Computed values

GdScO3 (Pnma) | r2SCAN | calculated minimum vertical gap between the valence and conduction bands 4.62 eV
Y4Si3 (I-43d, cubic) | r2SCAN | G-modulus 47 GPa | elastic modulus 117 GPa
RbAlP (C2/m) | r2SCAN | atomic volume 25.9 A^3/atom
Ti2GeC MAX phase (P63/mmc, hexagonal) | r2SCAN | bulk modulus B 166 GPa; vs measured: bulk modulus 211 GPa (MAX phase)
Ni6MgAs4(20-21) surface (P-6m2, hexagonal), spin-restricted | r2SCAN | surface energy σ 0.88 J/m²
MgZnSi (P63/mmc) | r2SCAN | bulk modulus B 67 GPa
α-tellurium dioxide (P41212, tetragonal) | r2SCAN+rVV10 | atomic volume 14.6 A^3/atom; vs measured: volume 14.66 Å³/atom (diffraction)
Th3CaN4(100) surface (Pm-3m, cubic) | r2SCAN+rVV10 | surface energy σ 1.29 J/m²